DFT results

Calculations on Cd3 O6 Te1 [P2_1/c, no. 14] with PBEsol yield a minimum distance from O to its nearest neighbors of 1.935 angstrom and a distance from O to its farthest first-shell neighbor of 1.965 angstrom. With PBE, we obtain for Al1 In1 O3 [Cm, no. 8] a conduction-band effective mass of 0.26 m0. With PBE+D3(BJ), we obtain for AlB7N8 [Cmm2] (-2% uniaxial strain along [001]) a volume per atom of 9.3 A^3/atom. Calculations on C5 Hf1 Nb2 Ta2 [R-3m, no. 166] with PBE yield a near-Fermi-level density of states (DOS, window half-width ≈ 0.2 eV) of 0.276 states/eV per atom. With TPSS, we obtain for CuAl5Se8 [F-43m] (remark: doubtful: it includes the strain energy of another functional's geometry) an enthalpy of formation of -0.81 eV/atom. Calculations on Ni4In7Sb [R3m] (on the lattice of Au4In7Sb) with PBE yield a ⟨d_NN⟩ of 2.833 angstrom and a ⟨d⟩ from the Ni site to its 8 NNs of 2.909 angstrom. Calculations on Ag2 Sc1 [I4/mmm, no. 139] with PBEsol yield a lowest zone-center optical phonon frequency (negative if imaginary) of 130.0 cm-1. Calculations on Fe3 Sn1 [P6_3/mmc, no. 194] (ferromagnetic) with PBEsol yield a volume per atom of 13.2 A^3/atom. Measurements on Fe3 Sn1 (P63/mmc) find a volume of 13.98 Å³/atom (diffraction). With r²SCAN, we obtain for Hg2ZnTe3 [P3m1] a volume per atom of 33.0 A^3/atom. With TPSS, we obtain for RbSb2 [C2/m] a calculated smallest valence-to-conduction band gap at the same k-point of 0.770 eV. Calculations on As3 Cd4 Cu1 [P-6m2, no. 187] with PBEsol yield an enthalpy of formation of 0.14 eV/atom. With PBE, we obtain for Sb3AlPAs3 [Pm] a volume per atom of 25.3 A^3/atom. With PBEsol, we obtain for C1 Mn1 Ta1 [I-4m2, no. 119] (remark: not the ground state) a near-Fermi-level density of states (DOS, window half-width ≈ 0.2 eV) of 0.659 states/eV per atom, a spin polarisation near the Fermi level of -23.77 % and a largest local spin magnetic moment μ_spin of 2.094 Bohr magnetons. With r²SCAN, we obtain for Ca3 F1 Fe1 O4 [I4/mcm, no. 140] a largest local spin magnetic moment μ_spin of 3.920 Bohr magnetons. Calculations on C1 Ge1 Si2 [Pmn2_1, no. 31] with PET-MAD-S 1.6 (machine-learned potential) yield a volume per atom of 14.8 A^3/atom. With MACE-MPA-0 (machine-learned potential), we obtain for Co1 Ge1 Ni3 Si3 [Pm, no. 6] (biaxially strained by -1% in the (001) plane) a volume per atom of 12.2 A^3/atom.